DFT results

Task: estimate the r2SCAN+rVV10 result for the (10-11) surface of K2NaMoO3F3 in R3.
Answer: γ_surf 0.59 J m-2

Task: estimate the r²SCAN result for Mo5Cu4O17 in #2.
Answer: static εr 17.2

Q: What does r2SCAN+rVV10 give for NaLi2Al3N12 in #31?
A: The bulk modulus K is 68 GPa.

Task: estimate the r²SCAN result for Ti2LaLiTe6 in #36.
Answer: magnetic moment 0.00 Bohr magnetons per atom

Q: What does r2SCAN+U give for FeSn2SbO8 in Immm?
A: The bulk modulus K is 207 GPa.

Q: What does r2SCAN+rVV10 give for a (210) slab of ReTa5Cs6OCl2F32 in #1?
A: The γ_surf is 0.21 J m-2.

Task: estimate the r²SCAN result for GaZnDy in #62 (remark: 4f moments left out).
Answer: magnetic moment 0.03 Bohr magnetons per atom

Task: estimate the r2SCAN+rVV10 result for SnMgLi2Te4 in #6.
Answer: volume 30.1 A^3/atom

Q: What does r2SCAN+DMFT at 600 K with a fixed double counting give for AlFe3LiSi3N8 in #81 (double counting: fixed, bands: r2scan, kelvin: 600)?
A: The relative change in resistivity for a tenfold reduction in the assumed scattering rate is 4 %, the paramagnetic PF (DMFT, 600 K) is 0.1 μW/(cm K²) and the electronic thermal conductivity κe in the paramagnetic state at 600 K from DMFT is 1.5 W/(m·K).

Q: What does r2SCAN+rVV10 give for MgGeN2 in #122?
A: The bulk modulus K is 166 GPa.

Q: What does r²SCAN give for Cd4Mg2Ge2Te3Se5 in #156?
A: The ΔEf is -0.71 eV/atom.

Q: What does r²SCAN give for a (130) slab of InTi3N in #63?
A: The γ_surf is 1.84 J m-2.

Q: What does r²SCAN give for Fe3Rh2 in I4/mmm?
A: The volume is 13.1 A^3/atom.

Q: What does Boltzmann equation in the hybrid HSE06 give for CsAgAuTaTe4 in Ama2 (temperature: 300)?
A: The average phonon linewidth-to-frequency ratio at room temperature from the Boltzmann transport equation with HSE06 is 13.20 %.

Q: What does r²SCAN give for a (10-11) slab of AlIr2ReY4CaH24 in #156?
A: The γ_surf is 0.69 J m-2.

Task: estimate the r2SCAN+rVV10 result for a (310) slab of GaTe in #140.
Answer: γ_surf 0.34 J m-2

Task: estimate the HSEsol result for HfAl2MgN4 in #7.
Answer: ΔEf -1.50 eV/atom

Task: estimate the r²SCAN result for BeSi3As2 in #119.
Answer: density 3.47 g/cc, E_hull (compound itself excluded from the hull) 15 meV/atom and cohesive energy 4.10 eV/atom

Task: estimate the GGA-PBEsol result for a (100) slab of Y4BS3 in #139.
Answer: work function Φ 2.96 eV

Q: What does r2SCAN+DMFT at 600 K with no U on the anions and a fixed double counting, paramagnetic, from the conductivity under 0.5 eV give for HfTa2Fe3Sb3 in Imm2 (double counting: fixed, bands: r2scan, kelvin: 600, wavelength: 5000)?
A: The effective plasma frequency ωp from the DMFT optical spectral weight below 0.5 eV is 2.41 eV.

Q: What does r²SCAN give for TaTe in #187?
A: The density is 11.98 g/cc, the E_hull (compound itself excluded from the hull) is 563 meV/atom, the cohesive energy is 4.92 eV/atom and the total density of states (TDOS) at EF is 0.66 per eV per atom.

Q: What does r2SCAN+U give for V2BaO6 in #5?
A: The magnetic moment is 0.00 Bohr magnetons per atom.

Q: What does r2SCAN+rVV10 give for Bi6HfTe2 in #164?
A: The volume is 34.8 A^3/atom.

Task: estimate the r²SCAN result for a (101) slab of MoBa3N4 in #114.
Answer: IP 1.63 eV

In the lab, Al2Be3Si6O18 (P6/mcc) shows a volume of 11.64 Å³/atom (diffraction).
Task: estimate the r²SCAN result for Al2Be3Si6O18 in #192.
Answer: volume 11.7 A^3/atom

Q: What does r2SCAN, with independent particles give for Rh2Bi2O7 in #227?
A: The film k at 248 nm is 1.90 and the film n at 248 nm is 2.84.

Task: estimate the HSE06 with spin-orbit coupling where it matters, averaged at 300 K, over all directions result for V2Hg3O6 in #12.
Answer: avg. mh* at the HSE06 level 0.84 m_0

Q: What does r2SCAN+U give for V5O6 in #2?
A: The bulk modulus K is 171 GPa.

Task: estimate the rev-vdW-DF2 result for Pm2BiI2 in R-3m.
Answer: volume 36.8 A^3/atom

Task: estimate the r²SCAN result for Sc2Zn4AgNaO8 in #166.
Answer: bulk modulus K 133 GPa

Q: What does r²SCAN give for the (100) surface of NaLi3Be2F8 in Ima2 (remark: may be polar)?
A: The γ_surf is 1.18 J m-2.

Task: estimate the r²SCAN result for CdCuTlTe2 in #62.
Answer: bulk modulus K 32 GPa